Computed values

Compound  Symmetry  measured  Functional  Remark  Magnetic moment [μB per atom]
cerium tetraboride  P4/mbm, No. 127  -  DFT-r2SCAN  -  0.1
chromic chloride  C2/m, No. 12  CrCl3 (rhombohedral low-temperature phase, R-3): saturation moment per atom 0.75 μB (in a saturating field, 2 K, magnetization)  HSEsol  -  0.8
γ-TiAl  P4/mmm  -  revPBE+D3  -  0.0
Cr5Ge3  I4/mcm, No. 140  -  optB88-vdW  in its own antiferromagnetic order  0.0
TiRh  P4/mmm, No. 123  -  vdW-DF-cx  -  0.0
pyrochlore KOs2O6  -  -  SCAN  in its own antiferromagnetic order  0.0
hcp holmium  -  saturation moment per atom 10.34 μB (extrapolated to 0 K)  r2SCAN+D3  4f moments left out  0.6
cobalt thiophosphate  C2/m, No. 12  -  rev-vdW-DF2  -  0.0
TaMn2  P63/mmc  -  r2SCAN+rVV10  in its own antiferromagnetic order  0.0
rock-salt vanadium(II) oxide  -  -  r2SCAN+D4  in its own antiferromagnetic order  0.0
La3Ni  Pnma, No. 62  -  revTPSS  -  0.0
Ni2VGa  Fm-3m  -  DFT (LDA)  -  0.0
tolbachite (copper dichloride)  -  -  optB88-vdW  in its own antiferromagnetic order  0.0
pentatitanium trisilicide  P6_3/mcm, No. 193  -  HSEsol  -  0.0
epsilon-iron monosilicide  P2_13, No. 198  FeSi (phase not stated): saturation moment per atom 0.1 μB (5 K, disordered alloy, per Fe atom, magnetisation measurements)  DFT-HSE06  in its own antiferromagnetic order  0.0
Fe2Ge3  P-4c2  -  vdW-DF3-opt2  -  0.0
LiCa3OsO6  R-3c, No. 167  -  vdW-DF3-opt2  in its own antiferromagnetic order  0.0
C14 ScFe2  P6_3/mmc, No. 194  net moment 0.967 μB/atom (at 4.2 K, by magnetometry)  BLYP  -  0.9
LuFe2O4  R-3m, No. 166  saturation moment per atom 0.4143 μB (charge-ordered layered rhombohedral-derived, magnetisation)  PBE+U  in its own antiferromagnetic order  0.0
rhombohedral samarium metal  -  -  B3LYP  4f moments left out  0.0
green phase BaTm2CuO5  -  -  DFT (LDA)  in its own antiferromagnetic order; 4f moments left out  0.0
C15 HfCo2  Fd-3m, No. 227  -  RPBE  -  0.5
CsCeCdSe3  Cmcm, No. 63  -  vdW-DF2  in its own antiferromagnetic order  0.0
A15 Nb3Al  Pm-3n  -  OFR2  -  0.0
ferroselite (iron diselenide)  -  -  PBE+U  in its own antiferromagnetic order  0.0
1T-titanium(IV) telluride  -  -  optB86b-vdW  -  0.0
CePt  Cmcm, No. 63  -  LAK  -  0.7
half-Heusler TiCoSn  -  saturation moment per atom 0.119 μB (C1_b half-Heusler)  vdW-DF3-opt2  -  0.0
Zr5Ge3  P6_3/mcm, No. 193  -  vdW-DF-cx  -  0.0
MgNi3C  Pm-3m, No. 221  -  revPBE+D3  -  0.0
monoclinic tungsten(IV) oxide  -  -  PBE+D3  -  0.0
CeRhAs  Pnma, No. 62  -  vdW-DF3-opt2  -  0.0